DFT results

Compound & Space group & Case & Method & Average volume per atom [Å³/atom] & observed \\
\hline
YScZnIn & F-43m & - & r2SCAN & 23 & - \\
Al4AsS3 & I4/mmm & +2.4% uniaxial strain along [001] & TM & 17 & - \\
Mo4SnPN2 & P-6m2 & - & PBEsol & 14 & - \\
InGa2Al2P5 & Imm2 & - & LDA & 21 & - \\
RhCuAl3 & I4mm & - & optB88-vdW & 14 & - \\
SrAu6F8 & R-3 & - & r2SCAN & 16 & - \\
CsBiSTe & R3m & - & HSE06 & 35 & - \\
ZrTe2 & R-3m & - & SCAN+rVV10 & 32 & - \\
SnPbGe2 & Pmc21 & +1.6% biaxial strain in the (001) plane & PBEsol & 31 & - \\
CuCd2GaSe4 & I-42m & - & PET-OMAD-S (machine-learned potential) & 25 & - \\
beta-Ge3N4 & P63/m & - & PET-MAD-S 1.6 (machine-learned potential) & 12 & - \\
PrAlO3 & R-3c & - & PBEsol & 10 & volume 10.78 Å³/atom (diffraction) \\
BaCaAg4Sn4 & Cmmm & - & r2SCAN & 26 & - \\
NiSiO3 & R-3 & -0.75% uniaxial strain along [0001] & PBEsol & 9 & - \\
CaGe2O5 & P-1 & ε_biax = +1% in the (100) plane & HISS & 11 & unstrained CaGe2O5 (P-1): volume 11.35 Å³/atom (diffraction) \\
AgGaS2 & R3m & - & PBEsol & 19 & AgGaS2 (I-42d): volume 21.15 Å³/atom (diffraction) \\
Al4BNP4 & R3m & - & mBEEF & 16 & - \\
KNa2Au3Sb2 & R-3m & - & HSE06 & 27 & - \\
AgGa2Ge & P4/mmm & - & PBEsol+D3(BJ) & 17 & - \\
LaSeO3F & P21/m & - & HSE06 & 20 & - \\
InGa3As4 & Pmm2 & - & r2SCAN & 24 & - \\
NaCaLuH6 & P-6 & pressurized to 10 GPa & PBEsol & 9 & - \\
Ag2HgSiSTe3 & Cm & - & PBEsol & 28 & - \\
MgIn2S4 & P-42m & - & HSE06 & 25 & MgIn2S4 (Fd-3m): volume 21.80 Å³/atom (diffraction) \\